MnSiB (P21/m, monoclinic) by DFT (r2SCAN) → bulk over shear modulus 1.32, longitudinal sound speed 8.94 km/s, transverse sound speed 5.49 km/s, mean sound speed 6.06 km/s, Debye temperature 842 K, minimum lattice thermal conductivity 2.4 W/(m K)
LaZnAsO (R-3m, rhombohedral) by DFT (r2SCAN) → volume 19.5 Å³/atom
GdIn3 (Pm-3m, cubic) by DFT (r2SCAN) → shear modulus 30.6 GPa, Young's modulus 78.4 GPa, Poisson ratio 0.28, density 8.38 g/cm³, hydrostatic bulk modulus 59.6 GPa, universal anisotropy index 0.02
AuSbO4 (C2/c) by hybrid DFT (HSE06) → computed band gap 3.75 eV
LaCuOSe (P4/nmm) by hybrid DFT (HSE06) → computed least direct gap 2.72 eV, computed band gap with spin-orbit coupling 2.67 eV; vs measured: band gap 2.82 eV, band gap 2.82 eV (tetragonal, direct)
Sr2ScZrO6 (C2/m, monoclinic) by DFT (r2SCAN) → resistivity times mean free path along worst axis 34.4 ×10⁻¹⁶ Ω m², spin polarisation of current -100 %
Sc3RhIn2AlGe2 (Amm2, orthorhombic) by DFT (r2SCAN) → electrons per atom (filled shells, Sc 3d) 1.9, band centre from the Fermi level (filled shells, Sc 3d) -2.24 eV, electrons per atom (filled shells, Rh 4d) 8.4, band centre from the Fermi level (filled shells, Rh 4d) -3.06 eV, electrons per atom (filled shells, In 5s) 1.0, band centre from the Fermi level (filled shells, In 5s) -6.87 eV
HfFe6P4 (P-6m2, hexagonal) by DFT (r2SCAN) → volume 11.8 Å³/atom